First-principles data

crystal, space group, case, functional, remark, calculated band gap [eV], experimental value
orthorhombic ZrNb3, Cmmm, "+2.4% (001) biaxial strain, out-of-plane dimension fixed", DFT-PBEsol, -, 0.00, "unstrained Zr0.25Nb0.75 (alloy): band gap = 0 eV (metallic, no gap)"
triclinic Al5InAs3P3, P1, under uniaxial strain of +2.4% in the [100] direction, PBE+D3(BJ), -, 1.42, -
tetragonal TaNb2VO10, P-4, ε_biax = -1.2% in the (001) plane, mBJ, -, 2.92, -
cubic lead(II) titanate, -, Pm-3m starting model, DFT-HSE06, -, 2.69, -
monoclinic Sn2Ge2SSe3, Pm, -, PBEsol0, -, 1.67, -
ZrTiO4, Cmmm, +1.5% shear strain between [100] and [001], DFT-HSE06, -, 3.60, "unstrained ZrTiO4 (alloy, Pbcn): band gap = 3.65 eV (diffuse reflectance at room temperature)"
monoclinic TlTi5Se8, C2/m, at a pressure of 1 GPa, DFT (LDA), -, 0.00, -
trigonal YInGa2O6, P-3m1, ε_biax = -1.5% in the (0001) plane, HSE06@PBE, -, 3.60, -
TaMoS3Se, P3m1, -0.8% biaxial strain in the (0001) plane, rev-vdW-DF2, -, 0.00, -
rock-salt potassium fluoride, -, under uniaxial strain of -2% in the [001] direction, DFT-HSE06, -, 8.32, unstrained KF (Fm-3m): band gap = 10.5 eV
CuAu-I ordered InGaAs2, -, at a pressure of 4.5 GPa, DFT-HSE06, -, 1.14, "Ga0.5In0.5As (alloy, F-43m) at ambient pressure: band gap = 0.75 eV"
SnO, Pmn21, -2% uniaxial strain along [001], HSE06+D3(BJ), -, 2.01, unstrained SnO (P4/nmm): band gap = 0.7 eV
hexagonal VReTe4, P-6m2, at a pressure of 3 GPa, optB86b-vdW, -, 0.00, -
rhombohedral NbSi3CGe3, R3m, -, GFN1-xTB (tight binding), -, 0.00, -
cubic ZnTe (zinc telluride), F-43m, -, GW (G₀W₀@PBE), -, 1.99, band gap = 2.26 eV (bulk)
rutile-type zirconium(IV) oxide, P42/mnm, -, GW (G₀W₀@PBE), -, 5.05, ZrO2 (phase not stated): band gap = 5.8 eV
enargite-type copper selenophosphate, -, -, PBE+D3, -, 0.21, band gap = 1.35 eV (optical band gap)
tetragonal Ba2TiHfO6, P4/mmm, at a pressure of 4 GPa, DFT-r2SCAN, -, 2.25, "BaHf0.5Ti0.5O3 (alloy, amorphous): optical gap = 4.6 eV (film, direct allowed transition fit, spectroscopic ellipsometry)"
trigonal In2AlTe2S2, P3m1, at a pressure of 4.5 GPa, optB88-vdW, -, 0.00, -
rhombohedral Li2ZrWO6, R3, -, vdW-DF-cx, -, 3.08, -
PbZrBr6, P312, -, MS2, -, 2.83, -
monoclinic LuGaO3, C2/m, constrained to the InGaO3 lattice, DFT-PBE, -, 3.40, -
orthorhombic Ge7Si, Pmm2, ε_biax = -1.5% in the (100) plane, GFN1-xTB (tight binding), -, 0.00, -
monoclinic Mg4CuGaO6, P2/m, at a pressure of 4 GPa, mBJ, -, 0.92, -
trigonal Cs2PdC2, P-3m1, at a pressure of 0.5 GPa, DFT-PBE, -, 1.72, -
trigonal MgHg3S2Te2, P3m1, -, PBE0, -, 0.66, -
α-MgCl2, R-3m, "+2.4% biaxial strain in the (0001) plane, other dimensions held", HSE06@PBE, -, 6.65, unstrained MgCl2 (R-3m): band gap = 7.5 eV (estimated from Cl K X-ray emission and absorption spectra)
baddeleyite-type titanium(IV) oxide, P21/c, at a pressure of 12 GPa, DFT-HSE06, -, 3.74, TiO2 (TiO2(B)): band gap = 3.0 eV (n-type)
BaSrZr2O6, P4/mmm, at 12 GPa, HSE06@PBE, -, 5.28, -
rhombohedral SiGe9, R3m, -, DFT-HSE06, "doubtful: the step to a band edge, which was taken from another method's bands, may not hold here", 0.89, -
orthorhombic LiTiWO5, Amm2, under uniaxial strain of +0.75% in the [001] direction, DFT-PBEsol, -, 0.00, -
tetragonal ZrTiS4, P-4m2, at a pressure of 2 GPa, PBE0, "doubtful: the k-points may have missed a band edge, or a crossing of bands", 1.81, -